DFT results

formula	space group	system	theory	remark	result	observed
tetragonal CuSnO<sub>2</sub>	No. 129	-	LDA	-	heat of formation -1.1 eV atom⁻¹	-
orthorhombic ZnAsS	No. 62	-	PBEsol	-	cell volume per atom 22 Å³/atom	-
tetragonal ordered In<sub>0.5</sub>Ga<sub>0.5</sub>Se	No. 108	-	r2SCAN+rVV10	doubtful: it includes the strain energy of another functional's geometry	ΔE (vs. P3m1 phase) 14.41 meV per atom	-
CdSiO3	C2/m	-4.5% biaxial strain in the (100) plane	PBE	-	CBM effective mass 0.46 m₀	-
trigonal Au<sub>4</sub>V<sub>2</sub>O<sub>7</sub>	No. 164	-	r2SCAN	doubtful	DOS near E<sub>F</sub> (about ±0.4 eV) 0.263 states/eV per atom	-
Fe2P	P-62m	no spin	vdW-DF-C09	-	DOS near E<sub>F</sub> (about ±0.2 eV) 1.508 states/eV per atom	-
trigonal LaIn<sub>2</sub>N<sub>3</sub>	No. 164	P3m1 chemical order, 17% hetero-pairs	LDA	doubtful: it includes the strain energy of another functional's geometry	relative energy vs. the P-3m1 ordering with 33% heteroatomic pairs 38.02 meV per atom	-
fluorite-type NiSi<sub>2</sub>	-	uniaxial [001] strain of -3%, laterally clamped	PET-OMAD-S (machine-learned potential)	without LO-TO splitting	top zone-centre optical mode 360 cm⁻¹	-
orthorhombic ordered Zr<sub>0.5</sub>Ti<sub>0.5</sub>O<sub>2</sub>	No. 65	-	LDA	-	cell volume per atom 11 Å³/atom	-
rock-salt MgSe	No. 225	-	r2SCAN	-	compression modulus 67 GPa	bulk modulus = 62.8 GPa (powder, energy-dispersive X-ray diffraction under pressure)
rhombohedral ordered Sn<sub>0.25</sub>Si<sub>0.75</sub>	No. 160	same cell size and shape as GeSi<sub>3</sub>	GFN1-xTB (tight binding)	without LO-TO splitting	top zone-centre optical mode 512 cm⁻¹	-
La2NiSiO6	P4/mmm	-	PET-OMat-S (machine-learned potential)	-	cell volume per atom 11 Å³/atom	-
AlNbO4	Pnc2	-2.25% biaxial strain in the (100) plane	HSE03	-	computed smallest direct gap 4.617 eV	-
monoclinic LuGa<sub>2</sub>AlO<sub>6</sub>	No. 8	-	SevenNet-l3i5+D3(BJ) (machine-learned potential)	doubtful: it relaxed to a cell whose proportions differ from the given one's by over 8%	compression modulus 141 GPa	-
hexagonal LiIn<sub>7</sub>	No. 187	same cell size and shape as LiMg<sub>7</sub>	PBE	-	DOS near E<sub>F</sub> (about ±0.2 eV) 0.400 states/eV per atom	-
TaVMoSi6	P2	+2.4% biaxial strain in the (001) plane, other dimensions held	AM05	-	computed energy band gap 0.0 eV	-
trigonal TaWMo<sub>2</sub>N<sub>4</sub>	No. 156	under uniaxial strain of -1.5% in the [0001] direction	WC	-	computed energy band gap 0.0 eV	-
In2GaAlO6	P-6m2	-2.25% biaxial strain in the (0001) plane	r2SCAN	doubtful	hole eff. mass (directional harmonic avg.) 2.224 m₀	-
hexagonal ordered Si<sub>0.5</sub>Ge<sub>0.5</sub>	No. 187	-	Tersoff (force field)	without LO-TO splitting	top zone-centre optical mode 507 cm⁻¹	Si0.5Ge0.5 (diamond-type random alloy, Fd-3m): highest zone-centre phonon = 490 cm⁻¹ (film, 300 K, Raman scattering)
tetragonal BaMn<sub>2</sub>As<sub>2</sub>	No. 139	-1% isotropic strain within the (001) plane	CHGNet 0.3.0 (machine-learned potential)	-	strain-induced change in total energy 0.493 meV per atom; mean in-plane stress (negative in compression) -0.345 GPa	-
MnGeO<sub>3</sub> ilmenite	-	under uniaxial strain of -2% in the [0001] direction	PBE	-	magnetic moment 0.0 μB per atom	-
hexagonal Rb<sub>4</sub>CuSbBr<sub>3</sub>	No. 187	-	PBE	-	cell volume per atom 48 Å³/atom	-
orthorhombic CoFe	No. 65	uniaxial [100] strain of +4.5%, laterally clamped	PBEsol	-	computed energy band gap 0.0 eV	unstrained CoFe (phase not stated): band gap = 0 eV (metallic, no gap)
monoclinic In<sub>5</sub>N<sub>2</sub>P<sub>3</sub>	No. 8	-1% isotropic strain within the (11-20) plane	r2SCAN	-	lattice parameter along the a axis 6.708 angstrom; b-axis length 3.946 angstrom; c 16.18 angstrom; volumetric mass density 5.441 g/cm3; mean distance to the closest neighbouring atom 2.313 angstrom; shortest P nearest-neighbour distance 2.469 angstrom	-
TiPdGe	P-62m	-3% uniaxial strain along [11-20], other dimensions held	AM05	-	DOS near E<sub>F</sub> (about ±0.2 eV) 0.484 states/eV per atom	-
trigonal SrLa<sub>2</sub>Sn<sub>3</sub>O<sub>9</sub>	No. 164	external pressure of 2.5 GPa	PET-OMat-S (machine-learned potential)	-	cell volume per atom 15 Å³/atom	-
AlB5N6	R32	-	PBE+D3(BJ)	-	hole eff. mass (directional harmonic avg.) 1.009 m₀	-
NbWSe4	-	sheet	PBE	-	DOS near E<sub>F</sub> (about ±0.2 eV) 0.567 states/eV per atom	-
trigonal ordered MoSe<sub>0.5</sub>Te<sub>1.5</sub>	No. 156	-	HSE06@PBE	-	computed smallest direct gap 1.369 eV	-
hexagonal ordered Pt<sub>2</sub>Ge<sub>1.5</sub>Si<sub>1.5</sub>	No. 187	under uniaxial strain of +3% in the [11-20] direction	PBE	-	computed energy band gap 0.0 eV	-
monoclinic ordered AlP<sub>0.75</sub>As<sub>0.25</sub>	No. 8	-	GFN1-xTB (tight binding)	without LO-TO splitting	top zone-centre optical mode 395 cm⁻¹	-
tetragonal TiTaRu<sub>2</sub>	No. 123	under uniaxial strain of +1% in the [001] direction	PBEsol	-	average transverse strain -0.378 %	-